{"formula": "InGaS2", "sg": "P-6m2", "case": "on the lattice of InGaSe2", "xc": "PBE+D3(BJ)", "lowest optical phonon at the zone centre (negative if imaginary) [cm⁻¹]": 20.37}
{"formula": "hexagonal graphite (C)", "xc": "r²SCAN+rVV10", "remark": "without LO-TO splitting", "top optical phonon [cm-1]": 1604, "measured": "highest zone-centre phonon 1588 cm⁻¹ (graphite, E1u infrared-active mode, infrared spectroscopy)"}
{"formula": "W3NbSe8", "sg": "P-6m2, No. 187", "case": "ε_biax = +1% in the (0001) plane", "xc": "r²SCAN+rVV10", "remark": "without LO-TO splitting", "top optical phonon [cm-1]": 317}
{"formula": "SnGe7", "sg": "R3, No. 146", "case": "ε_biax = +2.4% in the (0001) plane", "xc": "GGA-PBEsol", "density of states within about 0.2 eV of the Fermi level [states/eV per atom]": 0.307}
{"formula": "Ni5Pt4Fe3", "sg": "Pmmm, No. 47", "case": "uniaxially strained by +2.4% along [001], zero transverse strain", "xc": "DFT-LDA", "net moment [μB/atom]": 1.13}
{"formula": "InAgBr2", "sg": "P-3m1, No. 164", "case": "ε_biax = +1.5% in the (0001) plane", "xc": "GGA-PBE", "calculated smallest direct gap [eV]": 1.630}
{"formula": "hcp Y", "xc": "WC", "density of states within about 0.2 eV of the Fermi level [states/eV per atom]": 1.991, "mean Fermi velocity [10⁵ m/s]": 2.563}
{"formula": "alpha-cristobalite SiO2", "sg": "P41212, No. 92", "xc": "RPBE", "shear modulus (Hill average) [GPa]": 40.19, "Young's modulus (Hill average) [GPa]": 77.25, "elastic constant C11 [GPa]": 71.35, "elastic constant C12 [GPa]": 7.43, "elastic constant C13 [GPa]": 2.09, "elastic constant C33 [GPa]": 52.43, "measured": "shear modulus 39.1 GPa (α-cristobalite, 298 K, Voigt-Reuss-Hill average), Young's modulus 65 GPa (low cristobalite, 296 K), C11 59.4 GPa (single crystal, Brillouin scattering), C12 3.8 GPa (Brillouin scattering), C13 -4.4 GPa (single crystal, Brillouin scattering), C33 42.4 GPa (Brillouin scattering)"}
{"formula": "Ti2LiTe4", "sg": "Fd-3m, No. 227", "xc": "MACE-MPA-0 (machine-learned potential)", "energy of formation [eV/atom]": -0.75}
{"formula": "TaTi2N3", "sg": "P-6m2", "xc": "GGA-PBE", "resistivity times mean free path, ρλ (mean over directions) [10⁻¹⁶ Ω m²]": 13.93, "resistivity times mean free path, ρλ (in the basal plane) [10⁻¹⁶ Ω m²]": 11.10, "resistivity times mean free path, ρλ (along c) [10⁻¹⁶ Ω m²]": 28.41}
{"formula": "Cd5Mg3Y2", "sg": "Amm2, No. 38", "xc": "PET-OMat-S (machine-learned potential)", "energy of formation [eV/atom]": -0.08}
{"formula": "W2S3Se", "case": "isolated sheet", "xc": "WC", "calculated smallest direct gap [eV]": 1.772}